{"formula": "Ti2Rh", "sg": "I4/mmm", "xc": "BEEF-vdW", "energy of formation [eV per atom]": -0.62}
{"formula": "CoNiGeSi3", "sg": "R3m", "xc": "rVV10", "remark": "doubtful: it includes the strain energy of another functional's geometry", "energy of formation [eV per atom]": -0.21}
{"formula": "Co3PtCu3", "sg": "Imm2", "xc": "DFT (PBEsol)", "net moment [μB per atom]": 0.71}
{"formula": "ordered RhIn0.25Al0.75", "sg": "P4/mmm", "case": "-2% biaxial strain in the (001) plane", "xc": "r2SCAN meta-GGA", "volume [Å³ per atom]": 14.0}
{"formula": "MnGaSbS", "sg": "R3m", "xc": "PET-OMat-S (machine-learned potential)", "remark": "not the ground state", "bulk modulus [GPa]": 47}
{"formula": "SrCaZnP2", "sg": "Cmc21", "case": "-2% biaxial strain in the (001) plane", "xc": "PET-OMat-S+D3(BJ) (machine-learned potential)", "volume [Å³ per atom]": 22.1}
{"formula": "NbAs2 (niobium diarsenide)", "sg": "C2/m", "case": "started as C2/m", "xc": "DFT (PBEsol)", "energy of formation [eV per atom]": -0.60}
{"formula": "Al2TiO5", "sg": "Pnnm", "case": "+1% biaxial strain in the (010) plane", "xc": "DFT (PBEsol)", "mean electron mass [electron masses]": 2.07}
{"formula": "Ni5AuIn2", "sg": "I4/mmm", "case": "on the lattice of CoNi5In2", "xc": "WC", "density of states within about 0.2 eV of the Fermi level [states/eV per atom]": 0.899, "spin polarisation near the Fermi level [%]": -17.01, "largest spin moment on one atom [μB]": 0.106}
{"formula": "CaCrF5", "sg": "Immm", "xc": "r2SCAN meta-GGA", "calculated band gap [eV]": 2.83}
{"formula": "Hf5Ir", "sg": "C2/m", "case": "on the lattice of Ta5Ir", "xc": "rev-vdW-DF2", "calculated band gap [eV]": 0.00}
{"formula": "ordered Sc3Te0.5Se0.5", "sg": "Amm2", "case": "+3% biaxial strain in the (001) plane", "xc": "DFT-LDA", "remark": "doubtful: the average over energy may be far from the value at the Fermi level itself, and can even change the other way", "density of states within about 0.2 eV of the Fermi level [states/eV per atom]": 1.295}
{"formula": "RuPN", "sg": "Cm", "xc": "PET-OMat-S (machine-learned potential)", "energy of formation [eV per atom]": -0.17}
{"formula": "Ba3MgTa2S9", "sg": "P-3m1", "xc": "r2SCAN meta-GGA", "volume [Å³ per atom]": 23.7}
{"formula": "SnSe2", "sg": "P21/c", "xc": "r2SCAN+D3(BJ)", "volume [Å³ per atom]": 31.9, "experiment": "SnSe2 (P-3m1): volume = 25.74 Å³/atom (diffraction)"}
{"formula": "Co5Pd3", "sg": "R3m", "xc": "r2SCAN+rVV10", "density of states within about 0.2 eV of the Fermi level [states/eV per atom]": 0.841, "spin polarisation near the Fermi level [%]": -66.67, "largest spin moment on one atom [μB]": 2.162}